DFT results

ScHO2 (space group Cmc21), at 4 GPa; LDA (remark: doubtful); harmonic mean of the directional hole effective masses 1.051 mₑ
ilmenite-type MgGeO3 (space group R-3); PET-MAD-S 1.6 (machine-learned potential); volume per atom 10 Å3/atom [measured: volume 9.67 Å³/atom (diffraction)]
Hf2N2O (space group P-1); MS2 (remark: doubtful: it includes the strain energy of another functional's geometry); energy relative to the P2/c ordering 8.862 meV per atom
CrSi2-type TaGe2, biaxially strained by +2.25% in the (0001) plane; GGA-PBEsol; density of states within about 0.2 eV of the Fermi energy 0.368 states/eV per atom; elastic strain energy 16.88 meV per atom; direction-averaged in-plane stress σ_ip (positive for tension) 7.304 GPa
Ga2TeSe, atomically thin sheet, uniaxial strain ε_yy = -1%, y in-plane and ⊥ shortest lattice vector; GGA-PBEsol; lowest Γ-point phonon frequency excluding acoustic modes (imaginary reported as negative) 47.68 cm-1
MoTa4S10, atomically thin sheet, +3.2% equibiaxial in-plane strain; GGA-PBE; density of states within about 0.2 eV of the Fermi energy 0.541 states/eV per atom; elastic strain energy 29.59 meV per atom; avg. in-plane σ_2D (tension > 0) 4.404 N/m
monoclinic Al6As5Sb (space group Cm); WC; theoretical direct band gap 1.042 eV
monoclinic Al5Ni (space group C2/m); r²SCAN; enthalpy of formation -0.2 eV per atom
monoclinic Cu3PS4 (space group Pm), biaxially strained by +0.8% in the (001) plane; LDA; volume per atom 17 Å3/atom [measured: unstrained Cu3PS4 (Pmn21): volume 17.52 Å³/atom (diffraction)]
alpha-NiS (space group P63/mmc); GGA-PBE; density of states within about 0.2 eV of the Fermi energy 0.625 states/eV per atom
orthorhombic ZnMg5O6 (space group Cmmm), at 5 GPa; GGA-PBEsol; static k value 11
cubic WNaO3; optB86b-vdW; theoretical energy band gap 0.0 eV
Ta10Ge5Si (space group Fmm2); MACE-MPA-0 (machine-learned potential); enthalpy of formation -0.4 eV per atom
TaTe2 (space group P63/mmc); LDA; volume per atom 25 Å3/atom [measured: TaTe2 (C2/m): volume 26.32 Å³/atom (diffraction)]
Ba2N (space group R-3m), at 0.5 GPa; GGA-PBE; ρ_0λ within the basal plane 24.57 10⁻¹⁶ Ω m²; (ρλ)_c 104.3 10⁻¹⁶ Ω m²
In2CTe (space group R3m), +1% biaxial strain in the (0001) plane; GGA-PBE; a-axis length 4.053 Å; lattice parameter c 22.00 Å; crystallographic density D_x 5.878 g/cm^3; nearest-neighbor distance averaged over all atoms 2.402 Å; shortest In–X distance (X in the first shell) 2.201 Å; longest In–neighbour distance in the first coordination sphere 2.365 Å
trigonal Tl2As2SnS6 (space group P-3), +1% [0001] uniaxial strain; MACE-MPA-0 (machine-learned potential); elastic strain energy 0.257 meV per atom; uniaxial normal stress (compression negative) 0.295 GPa
orthorhombic NiFeB2 (space group Amm2), shear strain of +1.5% between the [001] and [010] directions; GGA-PBEsol; net magnetic moment μ 0.2 μB/atom
monoclinic SnGeSi2O8 (space group P2/m); r²SCAN; theoretical energy band gap 2.8 eV
hexagonal MoP (space group P63/mmc), initially wurtzite; GGA-PBEsol; volume per atom 17 Å3/atom [measured: MoP (P-6m2): volume 14.35 Å³/atom (diffraction)]
HfWO5 (space group Pmc21); GGA-PBE; theoretical direct band gap 0.750 eV
Si2GeSn (space group R3m), +4.5% shear strain between [11-20] and [0001]; GGA-PBEsol; density of states within about 0.2 eV of the Fermi energy 0.078 states/eV per atom; elastic strain energy 5.665 meV per atom; τ 1.667 GPa
TiPtSi (space group F-43m), on the lattice of TiNiSi; GGA-PBEsol; theoretical direct band gap 1.700 eV
monoclinic AlGaYN3 (space group P21), +2.4% [010] uniaxial strain; PET-OMAD-S (machine-learned potential); elastic strain energy 4.124 meV per atom; uniaxial normal stress (compression negative) 4.233 GPa